Computed values

With r²SCAN, we obtain for Mo3Mn2C (space group P4132) a K_0 of 212 GPa.
With r²SCAN, we obtain for calcium samarium magnesium nitride (Ca2SmMgN3) (space group No. 123) (remark: 4f levels left out) a computed VBM–CBM gap of 0.00 eV.
With r²SCAN, we obtain for MgB10H8 (space group No. 15) a K_0 of 23 GPa.
Calculations on Cu2Pd3Te4 (space group Fd-3m) with r2SCAN+rVV10 yield a mass density of 8.51 g cm⁻³, an E_hull (compound itself excluded from the hull) of 113 meV per atom, an E_coh per atom of 3.68 eV per atom and an electronic density of states at the Fermi level N(E_F) of 0.65 per eV per atom.
Calculations on nickel(II) aluminate (NiAl2O4) (space group No. 91) with r²SCAN yield a mass density of 4.53 g cm⁻³, an E_hull (compound itself excluded from the hull) of -12 meV per atom and an E_coh per atom of 6.02 eV per atom. In the lab, NiAl2O4 (spinel, Fd-3m) shows a density of 4.45 g/cm³.
With r²SCAN, we obtain for Lu12VMo4ReFe18 (space group No. 164) a magnetic moment per atom of 0.00 Bohr magnetons per atom.
Calculations on Ba2Sb (space group I4/mmm) with r2SCAN+rVV10 (remark: the magnetic order is undecided) yield a magnetic moment per atom of 0.00 Bohr magnetons per atom.
With r2SCAN+rVV10, we obtain for SnMo3SiN5 (space group No. 10) a mass density of 6.84 g cm⁻³, an E_hull (compound itself excluded from the hull) of 68 meV per atom, an E_coh per atom of 5.73 eV per atom and an electronic density of states at the Fermi level N(E_F) of 0.20 per eV per atom.
Calculations on hafnium tungsten oxide (HfWO4) (space group No. 14) with r²SCAN yield an atomic volume of 11.7 Å³/atom.
Calculations on cobalt nickel silicide (CoNi5Si3) (space group No. 11) with r²SCAN yield a magnetic moment per atom of 0.00 Bohr magnetons per atom.
Calculations on BaLaCu2O4 (space group Cmmm) with HSE yield a magnetic moment per atom of 0.00 Bohr magnetons per atom.
With r2SCAN+rVV10, we obtain for Hf3O5(O2) (space group P21/c) a formation energy per atom of -3.40 eV per atom.
With r2SCAN+U, we obtain for lanthanum chromium oxide (La14Cr14O39) (space group No. 5) an atomic volume of 12.2 Å³/atom.
With r2SCAN+rVV10, we obtain for sodium magnesium aluminum sulfide (NaMg2AlS4) (space group No. 82) a mass density of 2.08 g cm⁻³, an E_hull (compound itself excluded from the hull) of 78 meV per atom and an E_coh per atom of 4.08 eV per atom.
With r²SCAN, we obtain for the (11-21) surface of Mn2Fe3Ge (space group P63/mmc) a surface energy γ of 1.78 J/m^2.
Calculations on iron aluminum oxide (Fe3AlO6) (space group No. 146) with HSE yield a computed VBM–CBM gap of 3.40 eV.
With r2SCAN+U, we obtain for W2O5 (space group C2/c) a magnetic moment per atom of 0.00 Bohr magnetons per atom.
Calculations on lithium tantalum manganese hydride (LiTaMnH6) (space group No. 216) with r²SCAN yield a G-modulus of 57 GPa and an E-modulus of 150 GPa.
With HSE, we obtain for zinc telluride (ZnTe) (space group No. 148) a computed smallest valence-to-conduction band separation at the same k-point of 2.64 eV and a computed SOC-corrected band gap of 2.50 eV. In the lab, ZnTe (F-43m) shows a band gap of 2.26 eV and a band gap of 2.39 eV (2 K).
Calculations on nickel ruthenium chloride (NiRuCl6) (space group No. 5) with r2SCAN+U+rVV10 yield an atomic volume of 22.4 Å³/atom.
Calculations on Rh2Si (space group Pnma) with r²SCAN yield a formation energy per atom of -0.75 eV per atom.
Calculations on BaSrYNbO6 (space group No. 216) with derived from the RPA on formation and cohesion (on r2SCAN's orbitals) yield a ΔE_f per O atom (RPA) of -5.57 eV.
Calculations on Sr3SnO4 (space group P63mc) with r²SCAN yield an atomic volume of 17.3 Å³/atom.
Calculations on tin iridium oxide (SnIr2O6) (space group No. 60) with r2SCAN+rVV10 yield a magnetic moment per atom of 0.00 Bohr magnetons per atom.